Pb₂SO [Pmma, orthorhombic] by MACE-MPA-0 (machine-learned potential) => cell volume per atom 22.3 Å^3/atom
scheelite-type ScVO₄, -0.5% biaxial strain in the (001) plane by r2SCAN => cell volume per atom 10.4 Å^3/atom; vs experimental value: unstrained ScVO4 (I41/amd): volume 11.72 Å³/atom (diffraction)
rutile SnO2 [P42/mnm] by PBEsol => cell volume per atom 12.2 Å^3/atom; vs experimental value: volume 11.92 Å³/atom (diffraction)
C₂₂H₁₂Se₄ [P1̄, triclinic] by r2SCAN+D3(BJ) => cell volume per atom 11.4 Å^3/atom
Sn2GeS6 [R-3] by optPBE-vdW => cell volume per atom 23.1 Å^3/atom
MgLaYAl [P4/nmm, tetragonal] by MACE-MPA-0 (machine-learned potential) => cell volume per atom 27.3 Å^3/atom
Ca₂ScTaO₆ [P4/mmm, tetragonal] by r2SCAN => cell volume per atom 12.9 Å^3/atom
Pb₂SnZnTe₄ [P4/mmm, tetragonal] by SOGGA => cell volume per atom 29.9 Å^3/atom
ZrGe₃O₈ [C2/m, monoclinic] by r2SCAN => cell volume per atom 10.2 Å^3/atom
K₂SiS₃ [C2/m, monoclinic] by SG4 => cell volume per atom 27.2 Å^3/atom
Cu₅AuSn₂ [Amm2, orthorhombic], -1.5% biaxial strain in the (001) plane by PBEsol => cell volume per atom 14.6 Å^3/atom
Co₄Pt₃Ni₃ [P3m1, trigonal] by EAM (force field) => cell volume per atom 12.2 Å^3/atom